DFT results

Within r2SCAN+U+rVV10, the sodium manganese thorium chloride Na<sub>3</sub>MnThCl<sub>9</sub> (space group No. 12) is found to have a volume of 25.8 Å³ per atom.
Within DFT (r2SCAN), the nickel manganese sulfide NiMnS<sub>2</sub> (space group No. 51) is found to have a volume of 15.5 Å³ per atom.
Within DFT (r2SCAN), RuIn<sub>3</sub> intermetallic (space group No. 136) is found to have a volume of 22.5 Å³ per atom.
As measured, AgUVO6 (P21/c) has a volume of 14.01 Å³/atom (diffraction). the silver uranium vanadium oxide AgUVO<sub>6</sub> (space group No. 14) was studied in r2SCAN+U, where its volume equals 14.6 Å³ per atom.
Within r2SCAN+rVV10, Bi<sub>2</sub>AgO<sub>2</sub>Cl<sub>3</sub> (space group No. 129) is found to have a volume of 19.3 Å³ per atom.
ZnCuBS<sub>3</sub> (space group No. 9) was studied in HSEsol, where its volume equals 15.5 Å³ per atom.
Measurements on ZrS (P4/nmm) find a volume of 19.88 Å³/atom (diffraction). Within DFT-PBE, WC-type ZrS (space group P-6m2) is found to have a volume of 17.9 Å³ per atom.
Ta5W2Os2 (space group C2/m) was studied in DFT-PBE, where its volume equals 16.8 Å³ per atom.
Measurements on HgCuSBr (Pmma) find a volume of 23.77 Å³/atom (diffraction). HgCuSBr (space group No. 51) was studied in r2SCAN+D4, where its volume equals 23.6 Å³ per atom.
CoPdHg<sub>8</sub> intermetallic (space group No. 221) was studied in DFT (r2SCAN), where its volume equals 23.9 Å³ per atom.
the uranium tantalum carbide U<sub>2</sub>TaC<sub>2</sub> (space group No. 12) was studied in DFT (r2SCAN), where its volume equals 14.3 Å³ per atom.
the magnesium manganese iron oxide MgMn<sub>2</sub>Fe<sub>3</sub>O<sub>8</sub> (space group No. 8) was studied in r2SCAN+U, where its volume equals 11.0 Å³ per atom.